First-principles data

Compound	Symmetry	Case	Functional	Remark	Result	measured
YTi₂Co₂	I4/mmm	(100)-oriented surface, film 8.2 angstroms in thickness	LDA	-	electronic density of states near the Fermi level (within about 0.2 eV) 1.204 states/eV per atom	-
Zr2S	P-3m1	(11-20) surface, 14.1 Å film	r2SCAN+SOC	-	surface energy σ 1.74 J m⁻²	-
ordered Ge₀.₃₇₅Si₀.₆₂₅	P4̄m2	neutral H interstitial, calculated in a cell of 32 atoms	DD-RSH-CAM	-	calculated largest gap near E_F 0.588 eV; calculated energy separation between the highest filled and lowest empty states 0.000 eV	-
ordered Mg₀.₂₅Zn₀.₇₅S₀.₈₇₅Se₀.₁₂₅	Cm	Zn-site In (site 1 of 6), 1-in-12 replacement	MS-B86bl	doubtful: it includes the strain energy of another functional's geometry	substitution energy 1.71 eV	-
CaMg₂MnSe₄	Fmmm	-	PBEsol+DMFT	-	largest local d moment surviving at long times in the paramagnet 4.808 μ_B; maximum instantaneous local moment of a d shell 4.827 μ_B	-
CsCaBr3	Cmcm	(110) surface, 12.4 Å film	LDA	-	E_vac − E_CBM 2.58 eV	-
Y₅InTe₄	-	(001)-oriented film, ~9 Å thick, indexed on the ordered crystal's axes, outermost In replaced by Tl	HISS	-	calculated band gap 0.00 eV	-
ZnHfN₂	R3̄m	(112̄0)-oriented surface, film 9.9 angstroms in thickness	LAK	doubtful: it includes the strain energy of another functional's geometry	surface energy σ 1.27 J m⁻²	-
wurtzite-stannite Cu₂MnSiS₄	-	-	GGA-PBEsol	-	maximum spin magnetic moment on a single atom 4.045 μ_B	ordered moment = 4.1 μB (for Mn, 2 K, neutron powder diffraction)
Zr₃O	P6₃22	(112̄0)-oriented surface, film 14.0 angstroms in thickness	GGA-PBEsol	-	surface energy σ 2.31 J m⁻²	-
ordered W₀.₇₅Mo₀.₂₅Se₀.₇₅Te₁.₂₅	P3m1	W-site Pt (next to 6 Se), 1-in-9 replacement	r2SCAN+rVV10	-	substitution energy 2.45 eV	-
La6Cu3Zn10In2Ga9	P2	far pair	HSE06	doubtful: the average over energy may be far from the value at the Fermi level itself, and can even change the other way	electronic density of states near the Fermi level (within about 0.4 eV) 0.316 states/eV per atom	-
ordered Cd₀.₈Zn₀.₂S₀.₈Te₀.₂	Imm2	(100)-oriented surface, film 8.3 angstroms in thickness	HSE06	-	calculated min. direct gap 1.759 eV	-
Pd₈ZnIn₂	C2/m	(110)-oriented surface, film 7.8 angstroms in thickness	GGA-PBEsol	-	electronic density of states near the Fermi level (within about 0.2 eV) 0.478 states/eV per atom	-
Al₄N₂PAs	R3m	neutral antisite P on the As sublattice, calculated in a cell of 32 atoms	v2-sregTM	-	electronic density of states near the Fermi level (within about 0.4 eV) 0.081 states/eV per atom	-
ordered Ba₀.₅Ca₀.₅SrZnBi₂	Cm	-	M06-SX	-	calculated band gap 0.19 eV	-
niobyl arsenate (NbAsO₅)	P4/n	Nb-site Zr, 1-in-4 replacement	GGA-PBEsol	-	net spin magnetisation per cell 1 μ_B; maximum spin magnetic moment on a single atom 0.445 μ_B	-
germanium monoselenide (GeSe)	R3̄m	2D form, 3 ML	rVV10	-	cleavage energy E_cl 0.60 J m⁻²	-
ZrCo₂BSi	I4mm	B-site Ga, 1-in-5 replacement	PET-OMAD-S (machine-learned potential)	-	substitution energy 1.17 eV	-
HfWTi₂O₈	C222	neutral vacancy on the Ti sublattice, 36-atom simulation cell, with respect to the elemental phases	LDA	doubtful: it includes the strain energy of another functional's geometry	defect formation energy 3.34 eV	-
Ba₃In₂Sn₃	P2₁/m	Sn-site Al (9-fold site), 1-in-12 replacement	r²SCAN	-	lattice constant a 4.991 angstrom; lattice parameter b 16.90 angstrom; lattice constant c 7.089 angstrom; average bond length at the dopant site (2 nearest neighbors) 2.901 angstrom; per-atom volume change ΔV/V_0 -0.311 %	-
TiWB₂	Amm2	-	r2SCAN+rVV10	-	electronic density of states near the Fermi level (within about 0.4 eV) 0.209 states/eV per atom	-
Ba₃SrAs	R3̄m	Ba-site La, 1-in-21 replacement	vdW-DF-cx	doubtful: it includes the strain energy of another functional's geometry	substitution energy 0.03 eV	-
CdZn3Se4	P-4m2	Sb substituting for Zn (site 1 of 2), 4.17% Sb	r²SCAN	doubtful: the moment doesn't fit the electron count, so bands are partly filled on this k-mesh	net spin magnetisation per cell 0.750 μ_B; maximum spin magnetic moment on a single atom 0.254 μ_B	-